Calculated properties

[DFT (LDA)] hexagonal SSeTi in P6_3mc, hexagonal, 2D form, 4L: calculated band-gap energy = 0.00 eV
[DFT-PBEsol] ferruccite (BF4Na): calculated band-gap energy = 8.18 eV
[PW91] tetragonal InLiO in P4/mmm, tetragonal: calculated band-gap energy = 0.00 eV
[PBE+U] orthorhombic O4TiZr in Pmn2_1, orthorhombic: calculated band-gap energy = 3.62 eV; vs experimental value: O4TiZr (alloy, Pbcn): band gap = 3.65 eV (diffuse reflectance at room temperature)
[DFT-HSE06] rhombohedral Al2CS in R3m, rhombohedral: calculated band-gap energy = 1.68 eV
[revTPSS] tetragonal InLiMgNi in I-4m2, tetragonal: calculated band-gap energy = 0.00 eV
[DFT-r2SCAN] tetragonal TaTe4 (110) in P4/mcc, tetragonal, film 18.4 angstroms in thickness: calculated band-gap energy = 0.00 eV; vs experimental value: bulk TaTe4 (P4/mcc): band gap = 0 eV (metallic, no gap)
[HSE06@PBE] rhombohedral S2W, 2D form, 3L: calculated band-gap energy = 1.77 eV; vs experimental value: S2W (R3m): optical gap = 2.02 eV (film, 1 layer, photoluminescence band centre)
[PBEsol+D3] corundum-type In2O3 in R-3c: calculated band-gap energy = 1.22 eV; vs experimental value: optical gap = 3.7 eV (corundum (α))
[PBE0@PBE] monoclinic HgP4 in P2_1/c, monoclinic: calculated band-gap energy = 1.83 eV
[DFT-HSE06] trigonal Al2GaP3 (11-20) in P3m1, trigonal, film 5.8 angstroms in thickness: calculated band-gap energy = 1.13 eV
[DFT-PBE] wurtzite OZn (10-10), film 14.2 angstroms in thickness: calculated band-gap energy = 0.83 eV; vs experimental value: bulk OZn (wurtzite, P63mc): band gap = 3.2 eV
[HSE06@PBE] trigonal Al2InSb3 in P3m1, trigonal: calculated band-gap energy = 1.07 eV
[DFT-PBE] PSi, 2D form: calculated band-gap energy = 1.90 eV
[DFT-HSE06] HgZnSeTe in R3m, (11-20) surface, 8.6 Å film: calculated band-gap energy = 1.73 eV
[vdW-DF] monoclinic SSeSn in Cm, monoclinic, 2D form, 1L: calculated band-gap energy = 1.02 eV; vs experimental value: SSeSn (alloy, P-3m1): band gap = 1.59 eV (nanostructure, diffuse reflectance)